First-principles data

CuCdGaS3 (Cm), O substituting for S (next to 2 Cd, 1 Cu and 1 Ga), 1 in 18 | DFT (r2SCAN) | energy of substitution: -0.82 eV
FrLi2As, (010) film, thickness t ≈ 14 Å (ordered-cell indices), Ag substitution at the outermost Li sites | HSEsol | ionization potential: 3.31 eV
TiPt3S3Te3Se2 (Cm) | vdW-DF (remark: doubtful: it includes the strain energy of another functional's geometry) | excess enthalpy over a mechanical mixture of Cm TiPt3S3Se5 and Cm TiPt3S3Te5: 3.197 meV/atom
Mn2FeAl (F-43m), neutral Al vacancy, 32-atom cell | r²SCAN+rVV10 (remark: doubtful: a reported test of magnetic order or of stability may not show what is said of it) | cell spin magnetic moment: 72.06 μB | largest on-site spin moment: 3.807 μB
Sr3SiO (Pnma), (100) surface, 10.6 Å film | hybrid DFT (HSE06) | calculated E_g^dir: 0.453 eV [lab value: Sr3SiO (Pnma): optical gap = 0.84 eV (from a Tauc plot for a direct gap, at room temperature, by diffuse reflectance, on a pressed powder)]
monoclinic Y4PtGa3 (#8) | DFT-PBEsol (remark: doubtful: it relaxed to a cell whose proportions differ from the given one's by over 8%) | near-Fermi-level density of states (DOS, window half-width ≈ 0.4 eV): 0.814 states/eV per atom
tetragonal V4W3Cr (#123) | SevenNet-l3i5 (machine-learned potential) | formation energy: -0.11 eV atom⁻¹
rhombohedral Ga4Al3P7 (#146), O-on-P substitution (site 3 of 3), 1/21 substitution | DFT (r2SCAN) | energy of substitution: -0.12 eV
orthorhombic SrAg5Se4 (#71) | DFT (r2SCAN) | near-Fermi-level density of states (DOS, window half-width ≈ 0.4 eV): 0.393 states/eV per atom
monoclinic Sc2Au2Zn3 (#12) | mBEEF | near-Fermi-level density of states (DOS, window half-width ≈ 0.2 eV): 0.493 states/eV per atom
CaPd3Al2 (P6/mmm) | vdW-DF2 | compression modulus: 88 GPa
monoclinic Bi3InSb2Te9 (#8), sheet, 1L | DFT (LDA) (remark: doubtful) | ionization potential: 5.34 eV
tetragonal Mn2Fe3Pt2Ni3 (#99), (110) surface plane, 5.5 Å thick film | r²SCAN+rVV10 (remark: not the ground state) | largest on-site spin moment: 4.447 μB
IrRh4, (110) film, roughly 8 Å in thickness, a {210} face of the cubic parent, outermost rhodium substituted with platinum | DFT (LDA) | near-Fermi-level density of states (DOS, window half-width ≈ 0.2 eV): 1.316 states/eV per atom
rhombohedral Ti2InN (#160), (11-20) surface plane, 7.6 Å thick film | hybrid DFT (HSE06) (remark: doubtful: it includes the strain energy of another functional's geometry) | surface formation energy: 1.86 J/m^2
rhombohedral Hf2C (#166), (11-20) surface plane, 4.9 Å thick film | mBEEF | calculated E_g: 0.00 eV
orthorhombic ScHfIr2 (#65) | M11-L | near-Fermi-level density of states (DOS, window half-width ≈ 0.4 eV): 0.415 states/eV per atom
cubic Ti2CrIr (#225), Ag-on-Ir substitution, 1/8 substitution | DFT-PBEsol | near-Fermi-level density of states (DOS, window half-width ≈ 0.4 eV): 0.898 states/eV per atom | spin polarization near the Fermi level: -29.13 % | cell spin magnetic moment: 3.819 μB | largest on-site spin moment: 0.701 μB
rhombohedral CsRbHCl (#160), (11-20) surface plane, 9.1 Å thick film | HSE12s | calculated E_g: 3.46 eV
monoclinic magnesium metavanadate (#12), Ti-on-vanadium substitution, 1/12 substitution | hybrid DFT (HSE06) | cell spin magnetic moment: 1 μB | largest on-site spin moment: 0.595 μB
tetragonal Pd3Au (#139) | DFT (r2SCAN) | a: 3.956 angstrom | unit-cell edge length c: 7.951 angstrom
YNi2Zn4 (P42/mnm), (001) surface, 4.0 Å film | DFT-PBEsol | surface formation energy: 1.53 J/m^2
Mn3Cu4Ge2 (P-62m), (10-10) surface, 6.0 Å film | HISS | near-Fermi-level density of states (DOS, window half-width ≈ 0.2 eV): 0.328 states/eV per atom | spin polarization near the Fermi level: -25.51 % | largest on-site spin moment: 4.406 μB
Zr3TiSeTe7 (P3m1), P substituting for Te (site 6 of 7), 1 in 21 | DFT-PBEsol (remark: doubtful: it includes the strain energy of another functional's geometry) | energy of substitution: 0.63 eV